Calculated properties

rev-vdW-DF2 run on Hf4SiC5 in R3m finished: volume = 14.5 Å³/atom
LDA run on D022 Ni3V finished: volume = 10.4 Å³/atom [experimental value: volume = 11.14 Å³/atom (diffraction)]
rVV10 run on C8H4Br2O2 in C2/c, monoclinic finished: volume = 12.8 Å³/atom [experimental value: volume = 13.29 Å³/atom (200 K, diffraction)]
PBEsol run on NiMnCoFe3 in P4mm, tetragonal finished: volume = 10.9 Å³/atom
r²SCAN run on MnFe3S4 in P-42m finished: volume = 19.6 Å³/atom
PBEsol run on Ir2FeIn in P4/mmm, tetragonal, ordered, space group P4/mmm, 33% unlike pairs finished: volume = 14.7 Å³/atom
HSE06+D3 run on C6FI2N3O6 in C2 finished: volume = 17.1 Å³/atom
PBEsol run on Co2PtNi3 in P3m1, -3.6% biaxial strain in the (0001) plane finished: volume = 10.9 Å³/atom
PET-OMAD-S (machine-learned potential) run on LaVO4 (lanthanum vanadate) in I41/a, tetragonal finished: volume = 13.6 Å³/atom [experimental value: LaVO4 (P21/c): volume = 13.91 Å³/atom (diffraction)]
r²SCAN run on Ti4N3 in I4/mmm, tetragonal, under 10 GPa pressure finished: volume = 10.4 Å³/atom
PBEsol run on CoAu4Cu3 in Pmmm finished: volume = 14.1 Å³/atom
PBEsol run on Al2InN2Sb in P3m1, trigonal finished: volume = 16.9 Å³/atom
PBEsol run on Zr2PtNiSi4 in Cmc21, +0.75% biaxial strain in the (001) plane finished: volume = 15.6 Å³/atom
BEEF-vdW run on PtSn2S6 in P-3m1, trigonal finished: volume = 24.1 Å³/atom
PBEsol run on Hf4TeSe3 in C2, monoclinic finished: volume = 19.9 Å³/atom
r2SCAN+D3(BJ) run on Sn3TeSe5 in R3, rhombohedral finished: volume = 27.4 Å³/atom
PBEsol run on GaNiHf4N2 in P-6m2, hexagonal finished: volume = 14.6 Å³/atom
r²SCAN run on Al2Mg4Y3 in C2/m, monoclinic finished: volume = 24.4 Å³/atom
PBEsol run on RhZnTe in F-43m, cubic finished: volume = 18.8 Å³/atom
PBEsol run on Ni13Ti3 in P-6m2, hexagonal finished: volume = 11.0 Å³/atom
PBEsol run on ScZrTaO6 in P42nm, at 5 GPa finished: volume = 11.8 Å³/atom
PET-MAD-S 1.6 (machine-learned potential) run on BaSrPb2S4 in P2/m finished: volume = 28.6 Å³/atom
LDA run on AgCuB2Se4 in I-4, tetragonal finished: volume = 17.2 Å³/atom
r²SCAN run on W5Ti4 in I4/mmm, tetragonal, ε_[100] = +2.4%, uniaxial finished: volume = 16.3 Å³/atom
r²SCAN run on In4AgNi7 in Imm2, orthorhombic, under 2.5 GPa pressure finished: volume = 14.1 Å³/atom
HSE06+D3(BJ) run on Sc2SSe2 in R3m finished: volume = 22.0 Å³/atom
r2SCAN+D3(BJ) run on GeBr4 (germanium(IV) bromide) in I-42m, tetragonal, under 1.5 GPa pressure finished: volume = 30.1 Å³/atom [experimental value: GeBr4 (P21/c) at ambient pressure: volume = 34.68 Å³/atom (93 K, diffraction)]
PBEsol run on SnTi3O8 in P2, monoclinic finished: volume = 10.6 Å³/atom
SevenNet-0 (machine-learned potential) run on SnMg3Si2O8 in C2/m, monoclinic, under biaxial strain of +2% in the (100) plane finished: volume = 12.8 Å³/atom
PBEsol run on Cu2PtMn in I4/mmm, tetragonal, magnetic configuration: parallel finished: volume = 12.8 Å³/atom
HSE06+D3 run on C36H30S6 in P-1 finished: volume = 10.8 Å³/atom
MACE-MPA-0 (machine-learned potential) run on Rh2Mn2Ba2As3P in C2, monoclinic, under 4.5 GPa pressure finished: volume = 20.2 Å³/atom